Calculated properties

LiBiS$_2$ (R$\bar{3}$m) was studied in DFT (r2SCAN), where its calculated smallest direct band-gap energy E$_g$,dir equals 1.76 eV.
perovskite BaZrS3 (Pnma) was studied in hybrid DFT (HSE06), where its calculated smallest direct band-gap energy E$_g$,dir equals 1.80 eV. Measurements on BaZrS3 (Pnma) find a band gap of 1.92 eV (single crystal, 295 K, band-to-band photoluminescence).
Within hybrid DFT (HSE06), Th$_2$N$_2$Se (P$\bar{3}$m1) is found to have a calculated smallest direct band-gap energy E$_g$,dir of 2.47 eV.
SrNbO$_3$F (Cmc2$_1$) was studied in DFT-PBEsol, where its calculated smallest direct band-gap energy E$_g$,dir equals 3.38 eV.
lithium aluminum disulfide (Pmc2$_1$) was studied in hybrid DFT (HSE06), where its calculated smallest direct band-gap energy E$_g$,dir equals 4.42 eV.
Within hybrid DFT (HSE06), Na$_3$Sb$_2$Br$_9$ (C2) is found to have a calculated smallest direct band-gap energy E$_g$,dir of 1.81 eV.
Mo$_3$O$_6$(BO$_3$)$_2$ (Cm) was studied in hybrid DFT (HSE06), where its calculated smallest direct band-gap energy E$_g$,dir equals 3.54 eV.
Ra$_2$LaSbO$_6$ (Fm$\bar{3}$m) was studied in DFT (r2SCAN), where its calculated smallest direct band-gap energy E$_g$,dir equals 4.62 eV.